{"formula": "orthorhombic O8PbSn3", "sg": "Cmmm", "case": "(010) facet, 6.9-Å-thick slab", "xc": "PBEsol0", "theoretical E_gap [eV]": 2.3}
{"formula": "orthorhombic zirconium ruthenium phosphide", "sg": "Pnma", "case": "(001) facet, 10.9-Å-thick slab", "xc": "DFT-PBE", "theoretical E_gap [eV]": 0.0, "experimental value": "bulk ZrRuP (C37, Pnma): band gap 0 eV (a metal, no gap)"}
{"formula": "Sb2S3", "sg": "Pnma", "case": "sheet, 2 layers", "xc": "hybrid DFT (HSE06)", "theoretical E_gap [eV]": 1.8, "experimental value": "bulk Sb2S3 (orthorhombic stibnite, Pnma): band gap 1.7 eV (single crystal, optical absorption)"}
{"formula": "orthorhombic LiNa3O2", "sg": "Ibam", "xc": "DFT-PBEsol", "theoretical E_gap [eV]": 0.8}
{"formula": "monoclinic MoS4Ta", "sg": "Cm", "case": "atomically thin sheet, 2-layer slab", "xc": "revPBE", "theoretical E_gap [eV]": 0.0}
{"formula": "Ca3NSb", "sg": "Pm-3m", "xc": "DFT-PBEsol", "theoretical E_gap [eV]": 0.4}
{"formula": "gray arsenic", "case": "atomically thin sheet, 2-layer slab", "xc": "DFT (LDA)", "theoretical E_gap [eV]": 0.0, "experimental value": "bulk As (amorphous): band gap 1.18 eV (300 K)"}
{"formula": "rhombohedral Al2PSb", "sg": "R3m", "case": "(11-20) facet, 8.3-Å-thick slab", "xc": "HSE06@PBE", "theoretical E_gap [eV]": 1.5}
{"formula": "trigonal SeTe2Zn3", "sg": "P3m1", "case": "(11-20) facet, 4.3-Å-thick slab", "xc": "HSE06@PBE", "theoretical E_gap [eV]": 3.3}
{"formula": "B2 iron rhodium", "sg": "Pm-3m", "case": "(110) facet, 4.2-Å-thick slab", "xc": "DFT-PBEsol", "theoretical E_gap [eV]": 0.0}
{"formula": "zero-dimensional perovskite Cs4PbBr6", "sg": "R-3c", "xc": "HSE06@PBE", "theoretical E_gap [eV]": 4.8, "experimental value": "optical gap 3.94 eV (single crystal, 295 K, optical absorption)"}
{"formula": "clinopyroxene MgGeO3", "sg": "C2/c", "case": "(001) surface, 10.3 Å film", "xc": "HSE06@PBE", "theoretical E_gap [eV]": 3.8, "experimental value": "bulk MgGeO3 (Pbca): optical gap 5.68 eV (polycrystal, 295 K, diffuse reflectance)"}
{"formula": "Ga4SSeTe2", "case": "atomically thin sheet", "xc": "DFT (r2SCAN)", "theoretical E_gap [eV]": 1.8}
{"formula": "2H-LiNbS2", "sg": "P63/mmc", "case": "(10-10) facet, 14.4-Å-thick slab", "xc": "DFT-PBEsol", "theoretical E_gap [eV]": 0.0}
{"formula": "orthorhombic PbS3Zr", "sg": "Pnma", "xc": "WC", "theoretical E_gap [eV]": 0.9}
{"formula": "fluorite calcium difluoride", "xc": "HSE06@PBE", "theoretical E_gap [eV]": 9.5, "experimental value": "band gap 12.0 eV (fluorite)"}